Simulation summary

PET-OMAD-S (machine-learned potential) run on orthorhombic WHfO4 (Cmmm, no. 65), (010) surface plane, 14.0 Å film finished: surface energy = 1.03 J/m²
PBE+D3(BJ) run on monoclinic GeSi2N4 (P2_1/m, no. 11), (010) surface plane, 7.4 Å film (remark: doubtful: it includes the strain energy of another functional's geometry) finished: surface energy = 2.78 J/m²
revPBE+D3(BJ) run on periclase (MgO) finished: longitudinal speed of sound in a polycrystal = 9.739 km/s, transverse speed of sound in a polycrystal = 6.191 km/s, elastic Debye temperature = 959.6 K; vs lab value: longitudinal speed of sound 9.7 km/s (rock salt, polycrystal), transverse speed of sound 6.049 km/s (rock salt, 300 K, Hill average of single-crystal elastic constants, ultrasonic pulse), Debye temperature 942 K (from elastic constants, from Voigt-Reuss-Hill speeds of measured elastic constants)
r2SCAN+rVV10 run on monoclinic NbNiO4 (P2/c, no. 13), (001) surface plane, 7.5 Å film finished: electron affinity = 6.87 eV
PBE+rVV10L run on rhombohedral Co4GeSi3 (R3, no. 146), neutral Co vacancy (next to 6 Co, 1 Ge and 6 Si), 32-atom cell, from the pure elements (remark: doubtful: it includes the strain energy of another functional's geometry) finished: formation energy = 1.51 eV
PET-OMat-S (machine-learned potential) run on GaAlNAs (R3m) finished: volume = 16.5 Å³ per atom
MACE-MPA-0 (machine-learned potential) run on rocksalt GaN, neutral N self-interstitial, 32-atom cell, Ga-rich finished: formation energy = 2.41 eV
GGA-PBEsol run on monoclinic Mo2W (C2/m, no. 12), (010) surface plane, 6.6 Å film finished: surface energy = 3.38 J/m²
GGA-PBE run on BaAg2SnSe4 (I222), neutral Ag-on-Sn antisite, 32-atom cell (remark: doubtful: the moment doesn't fit the electron count, so bands are partly filled on this k-mesh) finished: net spin moment of the cell = 0.500 μB, largest spin moment on one atom = 0.066 μB
MS2 run on tetragonal SnPb3SeTe3 (P4/mmm, no. 123), Bi incorporated on the Se sublattice, 1 in 4 (remark: doubtful: it includes the strain energy of another functional's geometry) finished: substitution energy = 1.50 eV
GGA-PBE run on Hf3S4Se2, ultrathin sheet finished: ionization energy = 5.97 eV
DFT-LDA run on rocksalt CsI finished: formation energy = -2.02 eV per atom; vs lab value: CsI (Pm-3m): formation enthalpy -351 kJ/mol (298 K, thermochemical tables)
revPBE+D3(BJ) run on HgSiCSe, neutral Se-on-Si antisite in a sheet, under +1.5% of biaxial strain in its plane, 36-atom cell (remark: doubtful) finished: work function = 3.99 eV
HSE06@PBE run on trigonal ZnCdS2 (P3m1, no. 156), (11-20) surface plane, 7.9 Å film finished: ionization energy = 6.86 eV
GGA-PBE run on CoAuGe2 (Pmn21), (100) surface, 7.3 Å film finished: surface energy = 0.46 J/m²
HSE06 hybrid DFT run on ZrHfS4, ultrathin sheet finished: theoretical band gap = 1.91 eV